Computed values

* In3GaAlP5 (indium gallium aluminum phosphide) (R3m, no. 160): r2SCAN calculated largest energy gap near the Fermi level 1.145 eV, calculated HOMO-LUMO gap 1.145 eV
* GeO2 (I4_1/amd, no. 141), S at the O position (SO), 1 out of 20: r²SCAN+D3(BJ) calculated largest energy gap near the Fermi level 1.950 eV, calculated HOMO-LUMO gap 1.950 eV [experimental value: undoped GeO2 (rutile, P42/mnm): band gap = 4.68 eV]
* MgZnCl4 (magnesium zinc chloride) (C2/m, no. 12), Ga at the Zn position (GaZn), 25% Ga-doped: HSE06@PBE calculated largest energy gap near the Fermi level 2.969 eV, calculated HOMO-LUMO gap 1.039 eV, M_tot per cell 1 μ_B, maximum local spin moment 0.340 μ_B
* Ga2AlP2As (P3m1, no. 156), S at the P position (SP) (next to 1 Al and 3 Ga), 1 out of 8: r2SCAN calculated largest energy gap near the Fermi level 1.331 eV, calculated HOMO-LUMO gap 0.000 eV
* Li2TaPO6 (R3), Ru substituting for P, 1 in 4: HSE06@PBE (remark: doubtful) calculated largest energy gap near the Fermi level 2.395 eV, M_tot per cell 3 μ_B, maximum local spin moment 1.893 μ_B
* MgZn2Te3 (Pmm2), neutral Zn vacancy (site 2 of 3), 24-atom cell: PBE+D3(BJ) calculated largest energy gap near the Fermi level 1.166 eV, calculated HOMO-LUMO gap 0.000 eV
* hexagonal diamond (C), N substitutional (NC), 1 out of 72: PBE calculated largest energy gap near the Fermi level 3.240 eV, calculated HOMO-LUMO gap 0.000 eV [experimental value: undoped C (phase not stated): band gap = 5.4 eV]
* NaCl-type AgCl: PBE calculated largest energy gap near the Fermi level 1.155 eV, calculated HOMO-LUMO gap 1.155 eV [experimental value: band gap = 3.3 eV (rock-salt, indirect)]
* PbGa2O4 (Ama2): LAK calculated largest energy gap near the Fermi level 3.893 eV, calculated HOMO-LUMO gap 3.893 eV
* α-CsCl, neutral F at an interstitial site (F_i), 32-atom supercell: PBE+D3(BJ) calculated largest energy gap near the Fermi level 4.568 eV, calculated HOMO-LUMO gap 0.747 eV [experimental value: undoped CsCl (Pm-3m): band gap = 8.3 eV]
* BiSb3Te6 (P1, no. 1), neutral Te vacancy defect (VTe) (site 2 of 6), 30-atom supercell: PBE0 calculated largest energy gap near the Fermi level 1.352 eV, calculated HOMO-LUMO gap 1.352 eV [experimental value: undoped BiSb3Te6 (alloy, R-3m): band gap = 0.17 eV (FTIR absorption edge)]
* WMoS2Se2 (Pm), Sb substituting for Se (site 1 of 4), 1 in 8: HSE06 calculated largest energy gap near the Fermi level 1.013 eV, calculated HOMO-LUMO gap 0.000 eV [experimental value: WMoS2Se2 (alloy, P63/mmc): optical gap = 1.74 eV (nanostructure, UV-Vis absorbance)]
* Ca6N2SbAs (Fm-3m, no. 225), neutral native Ca interstitial (Ca_i), 30-atom supercell: optB86b-vdW (remark: doubtful: the moment doesn't fit the electron count, so bands are partly filled on this k-mesh) calculated largest energy gap near the Fermi level 0.725 eV, calculated HOMO-LUMO gap 0.000 eV
* Na2ZnGeO4 (C2/m, no. 12), In at the Zn position (InZn), 1 out of 4: PBE calculated largest energy gap near the Fermi level 1.498 eV, calculated HOMO-LUMO gap 0.000 eV
* Pb3S2Se (P-1, no. 2), neutral Se antisite on the Pb site (SePb) (next to 5 S and 1 Se), 36-atom supercell: HSE06 calculated largest energy gap near the Fermi level 0.410 eV
* ScTaO4 (scandium tantalum oxide) (Cmmm, no. 65): HSE03 calculated largest energy gap near the Fermi level 3.792 eV, calculated HOMO-LUMO gap 3.792 eV